Simulation summary

- rhombohedral MgPoO3 in R-3, #148: DFT (r2SCAN) net moment 0.00 μB/atom
- Ba2MgTeO6 in Fm-3m: hybrid DFT (HSE06) calculated band gap 4.02 eV
- NiBe in Pm-3m, (100) surface, no spin: DFT (r2SCAN) surface energy 2.80 J/m2
- tetragonal TaPt5Si in P4/mmm, #123: DFT (r2SCAN) density 18.09 g/cm³, energy above competing phases 29 meV/atom, cohesive energy 6.60 eV/atom, states at Fermi level 0.61 per eV per atom
- monoclinic Li5ScO4 in P2/m, #10: DFT (r2SCAN) volume 8.7 Å³/atom
- orthorhombic CeIrSb in Pnma, #62: DFT (r2SCAN) volume 22.4 Å³/atom
- tetragonal ThGeS in P4/nmm, #129: DFT (r2SCAN) volume 22.6 Å³/atom; vs experimental value: ThGeS (I4/mmm): volume 22.18 Å³/atom (diffraction)
- Ga-doped Ge (10^20.33 cm⁻³) grown at 900 °C: HSE (25% exact exchange in Si, 33% in Ge) defect energies with mass action (remark: in holes, at the solubility limit) log10 of the doping limit per cm³ 20.72